Calculated properties

Task: estimate the DFT-HSE06 result for Zn<sub>2</sub>Ge<sub>2</sub>P<sub>2</sub>SbAs (space group P1) ((001) in-plane biaxial strain of +0.8%).
Answer: volume 22.9 Å³/atom

Task: estimate the DFT-PBEsol result for GaBN<sub>2</sub> (space group Pmc2<sub>1</sub>).
Answer: volume 8.3 Å³/atom

Q: What does DFT-r2SCAN give for Y<sub>2</sub>CdCu (space group P4/mmm)?
A: The volume is 23.6 Å³/atom.

Q: What does optB88-vdW give for MgHgZn<sub>3</sub>S<sub>5</sub> (space group R3m)?
A: The volume is 21.8 Å³/atom.

Q: What does DFT-r2SCAN give for Zr<sub>2</sub>NbIr (space group Ama2)?
A: The volume is 18.8 Å³/atom.

Q: What does DFT-r2SCAN give for L12 Pd<sub>3</sub>Sn (space group Pm-3m) ((001) in-plane biaxial strain of +1.2%)?
A: The volume is 16.2 Å³/atom.
Measurements on unstrained Pd3Sn (Pm-3m) find a volume of 15.71 Å³/atom (diffraction).

Task: estimate the HSEsol+SOC result for Ba2Sr2CaO5 (space group Cm).
Answer: volume 17.6 Å³/atom

Task: estimate the mBEEF result for Cs<sub>3</sub>TeO<sub>4</sub>H (space group P-43m).
Answer: volume 28.2 Å³/atom

Q: What does MACE-MPA-0 (machine-learned potential) give for orthorhombic zirconium molybdate?
A: The volume is 20.2 Å³/atom.
In experiments on it, the volume is 17.87 Å³/atom (diffraction).

Task: estimate the DFT-PBEsol result for MgZrCo (space group Cmcm) (6 GPa).
Answer: volume 16.8 Å³/atom

Task: estimate the MS0 result for HfTaRh<sub>2</sub> (space group P-1).
Answer: volume 16.5 Å³/atom

Task: estimate the PET-OMAD-S (machine-learned potential) result for ZrNb2N3 (space group P-6m2).
Answer: volume 10.8 Å³/atom

Q: What does DFT-r2SCAN give for Ag<sub>2</sub>ZnPbTe<sub>4</sub> (space group I-4)?
A: The volume is 33.0 Å³/atom.

Task: estimate the DFT-PBEsol result for Ca<sub>2</sub>ScTaO<sub>6</sub> (space group P4/mmm).
Answer: volume 12.8 Å³/atom

Q: What does HISS give for MgLa2SnO6 (space group R-3)?
A: The volume is 12.7 Å³/atom.

Task: estimate the DFT-PBEsol result for In<sub>2</sub>AlSbAs<sub>2</sub> (space group Cm).
Answer: volume 28.2 Å³/atom

Task: estimate the rVV10 result for Pb<sub>2</sub>BiNbO<sub>6</sub> (space group R3).
Answer: volume 16.5 Å³/atom

Task: estimate the PET-OMat-S+D3(BJ) (machine-learned potential) result for BiInSb<sub>2</sub>S<sub>6</sub> (space group Cm) (4 GPa).
Answer: volume 22.0 Å³/atom

Q: What does DFT-r2SCAN give for Re<sub>9</sub>CN<sub>2</sub> (space group P-62m)?
A: The volume is 12.3 Å³/atom.

Q: What does PET-OMat-S+D3(BJ) (machine-learned potential) give for Ga3Al3TeSe2S3 (space group P31m) (-1% biaxial strain in the (0001) plane)?
A: The volume is 23.4 Å³/atom.

Task: estimate the rMS-RPBEl result for Rh2In3 (space group P-3m1) (at 8 GPa).
Answer: volume 18.2 Å³/atom

Q: What does SG4 give for CsCl-type PdAl ((001) in-plane biaxial strain of +2.4%) (remark: doubtful: the k-mesh, or the interpolation on it, may be too coarse)?
A: The volume is 14.3 Å³/atom.

Task: estimate the DFT-HSE06 result for CaRu<sub>2</sub>C<sub>2</sub> (space group Fddd).
Answer: volume 13.3 Å³/atom

Task: estimate the DFT-r2SCAN result for Sr<sub>2</sub>LuAsO<sub>6</sub> (space group C2/m).
Answer: volume 12.6 Å³/atom